RPA@r2SCAN gives orthorhombic LaNi4Pb (#65) (remark: doubtful: it includes the strain energy of another functional's geometry) a heat of formation of -0.17 eV atom⁻¹.
PET-OMat-S (machine-learned potential) predicts that tetragonal Hf5Co4Ge (#123) has a V/N of 16.3 Å^3/atom.
PBEsol+DMFT predicts that rhombohedral PdNi5Te6Se2 (#160) has a largest screened d-shell local moment in the paramagnetic phase of 0.121 Bohr magnetons, a largest instantaneous d-shell magnetic moment of 1.039 Bohr magnetons and a mass enhancement factor of 1.241.
r2SCAN meta-GGA predicts that rhombohedral FrCrF6 (#166) (↑↓↑↓ spin stacking of (10-10) planes) has a magnetic moment per atom of 0.00 Bohr magnetons per atom.
DFT (PBEsol) gives tetragonal CeFeSi (#129) (biaxial ε∥ = +1.5%, (001) plane) a density of electronic states g(E) within roughly 0.2 eV on either side of the Fermi level of 1.770 states/eV per atom, a spin polarization near the Fermi level of 33.77 %, a maximum spin magnetic moment on a single atom of 0.215 Bohr magnetons, a strain-induced change in total energy of 5.950 meV/atom and an average in-plane stress (tensile positive) of 3.590 GPa.
WC gives Ag2ZnSnS4 (Aem2) a V/N of 22.8 Å^3/atom.
In experiments on AlSb (F-43m), the volume is 28.86 Å³/atom (diffraction). WC predicts that AlSb (Cmcm) has a V/N of 23.0 Å^3/atom.
MACE-MPA-0 (machine-learned potential) predicts that rhombohedral Cs2Rb2KCuBi2 (#166) (remark: without LO-TO splitting) has a top zone-centre optical mode of 179 cm-1.